DFT results

Crystal & Space group & Case & lab value & Theory & Cell volume per atom [A^3/atom] \\
\hline
tetragonal perovskite BaTiO3 & - & at 2.5 GPa & BaTiO3 (P4mm) at ambient pressure: volume 12.86 Å³/atom (diffraction) & PET-OMat-S (machine-learned potential) & 13.2 \\
InBNP & P3m1, no. 156 & - & - & r2SCAN & 13.9 \\